With MACE-MPA-0 (machine-learned potential), we obtain for SnTiCa₂O₆ (space group No. 87) (remark: without LO-TO splitting) a top zone-centre optical mode of 770 cm-1.

With PBE, we obtain for Co4HfZrSi4 (space group C2/m) an electronic DOS in a window of about ±0.2 eV centered on the Fermi energy of 0.518 states/eV per atom.

With PBE+D3(BJ), we obtain for SnHfS₂Se₂ (space group No. 156) a unit-cell edge length a of 3.702 Å, a c-axis lattice parameter of 12.00 Å, a theoretical density of 6.055 g/cm^3, an avg. NN distance rNN of 2.607 Å, a shortest Sn nearest-neighbour distance of 2.598 Å and a longest Sn–X distance (X = first-shell neighbor) of 2.688 Å.

With PBEsol, we obtain for InAl₃N₄ (space group No. 186) (under biaxial strain of +3% in the (0001) plane) an energy difference ΔE with respect to the unstrained lattice of 22.92 meV per atom and an average in-plane stress (tensile positive) of 10.21 GPa.

Calculations on selenium (space group No. 152) (under biaxial strain of -1.5% in the (0001) plane) with PET-OMat-S+D3(BJ) (machine-learned potential) (remark: without LO-TO splitting) yield a top zone-centre optical mode of 205 cm-1. Measurements on unstrained Se (trigonal, P3121) find a highest zone-centre phonon of 233 cm⁻¹ (vibrational spectroscopy).

With HSE06, we obtain for antimony trisulfide (space group No. 166) (under biaxial strain of -2.4% in the (0001) plane) a calculated smallest direct gap of 0.612 eV. In the lab, unstrained Sb2S3 (Pnma) shows a smallest direct gap of 1.72 eV (single crystal, direct, optical absorption).

Calculations on NbErC₂ (space group No. 166) with MACE-MPA-0 (machine-learned potential) yield a wavenumber of the lowest-lying optical phonon at the Brillouin zone centre (negative if imaginary) of 110.0 cm-1.

Calculations on 8H-silicon carbide (space group No. 186) (under biaxial strain of +1.6% in the (10-10) plane) with PBE+D3(BJ) yield a calculated smallest direct gap of 2.806 eV. In experiments on unstrained SiC (3C, F-43m), the smallest direct gap is 6.0 eV (298 K).

With optB88-vdW, we obtain for InAlO3 (space group R32) a volume per atom of 11.0 Å^3/atom.

Calculations on TaNbAs2 (space group Imm2) (-0.5% biaxial strain in the (001) plane) with PBEsol (remark: without LO-TO splitting) yield a top zone-centre optical mode of 278 cm-1.

With PBEsol, we obtain for Sc3InAlN5 (space group R3m) (+3% biaxial strain in the (0001) plane) (remark: doubtful) an energy difference ΔE with respect to the unstrained lattice of 27.75 meV per atom.

With PBEsol, we obtain for fluorite-type cobalt disilicide (space group No. 225) (+2.4% uniaxial deformation along [111], cell otherwise fixed) an avg. NN distance rNN of 2.314 Å, a shortest Co nearest-neighbour distance of 2.314 Å and a longest Co–X distance (X = first-shell neighbor) of 2.335 Å.

Calculations on HfAl₂BaO₆ (space group No. 121) with WC (remark: doubtful: it includes the strain energy of another functional's geometry) yield a formation energy per atom of -3.09 eV atom⁻¹.

Calculations on ZnCd₂SeTe₂ (space group No. 156) (under biaxial strain of +1.5% in the (0001) plane) with Stillinger-Weber (force field) yield a wavenumber of the lowest-lying optical phonon at the Brillouin zone centre (negative if imaginary) of 46.45 cm-1.

With PBEsol, we obtain for MnP-type vanadium arsenide (space group No. 62) a volume per atom of 14.7 Å^3/atom.

Calculations on HgZnS2 (space group P3m1) (+0.8% uniaxial strain along [0001]) with rSCAN yield a calculated smallest direct gap of 0.766 eV.

Calculations on Ni₆PtFe (space group No. 25) (under biaxial strain of +0.5% in the (001) plane) with PBEsol yield a unit-cell edge length a of 4.099 Å, a b of 5.059 Å, a c-axis lattice parameter of 4.327 Å, a theoretical density of 11.16 g/cm^3, an avg. NN distance rNN of 2.475 Å and a shortest Fe nearest-neighbour distance of 2.474 Å.

Calculations on Sc₂PbTe₄ (space group No. 166) with rVV10 yield an elastic tensor component C33 of 49.32 GPa, an elastic tensor component C44 of 13.92 GPa and a Poisson's ratio (Voigt–Reuss–Hill average) of 0.278.

With GW (G0W0 from LDA), we obtain for zinc blende gallium nitride (space group No. 216) (under 4.5 GPa) a calculated band gap Eg of 2.96 eV. Measurements on GaN (zincblende, F-43m) at ambient pressure find a band gap of 3.3 eV (0 K).

With PBEsol, we obtain for SnSi₂ (space group No. 139) a unit-cell edge length a of 3.335 Å, a c-axis lattice parameter of 10.16 Å, a theoretical density of 5.138 g/cm^3, an avg. NN distance rNN of 2.670 Å, a shortest Si nearest-neighbour distance of 2.515 Å and a longest Si–X distance (X = first-shell neighbor) of 2.515 Å.

With r²SCAN+rVV10, we obtain for ReWS₄ (space group No. 187) an electronic DOS in a window of about ±0.2 eV centered on the Fermi energy of 0.384 states/eV per atom, a spin polarization around the Fermi energy of 67.89 % and a maximum site-projected spin moment of 0.774 μB.

Calculations on Ga₅PSb₄ (space group No. 160) with PBE+D3 yield a volume per atom of 27.7 Å^3/atom.

With LAK, we obtain for hafnium nitride (space group No. 194) an electronic DOS in a window of about ±0.2 eV centered on the Fermi energy of 0.246 states/eV per atom.

With optB86b-vdW, we obtain for half-Heusler PdMnSb a volume per atom of 19.6 Å^3/atom. Measurements on it find a volume of 20.16 Å³/atom (diffraction).

Calculations on Mo₂W₂SSe₇ (space group No. 156) (-1.5% equibiaxial strain in (0001), other strain components zero) with PBE0@PBE yield a calculated band gap Eg of 1.74 eV.

Calculations on TiZrSr₂O₆ (space group No. 99) with PBE (remark: doubtful) yield a hole effective mass mh* harmonically averaged over directions of 1.516 m_0.

With PBEsol, we obtain for NiPd₂PtGe₄ (space group No. 6) (under biaxial strain of -1.5% in the (001) plane) a volume per atom of 15.1 Å^3/atom.

With EAM (force field), we obtain for W₃Ti (space group No. 10) (uniaxial strain ∥ [001]: +0.75%) an energy difference ΔE with respect to the unstrained lattice of 0.855 meV per atom and a uniaxial normal stress (compression negative) of 2.239 GPa.

Calculations on a two-dimensional crystal of MoCrO₆ (in-plane strain: +0.5%, biaxial) with PBEsol yield an effective mass of electrons of 0.96 m_0.

With PBE, we obtain for CdCaAsI (space group No. 187) a calculated band gap Eg of 0.00 eV.

With PBE, we obtain for cubic perovskite MoBaO₃ an electronic DOS in a window of about ±0.2 eV centered on the Fermi energy of 0.376 states/eV per atom, an isotropic shear modulus μ (Hill approximation) of 89.45 GPa, a VRH Young's modulus of 229.3 GPa, an elastic tensor component C11 of 295.0 GPa, an elastic tensor component C12 of 115.4 GPa and an elastic tensor component C44 of 89.21 GPa. When it is measured, the shear modulus is 94 GPa (cubic perovskite).

With PBEsol, we obtain for GaIn₃N₄ (space group No. 186) a volume per atom of 14.4 Å^3/atom.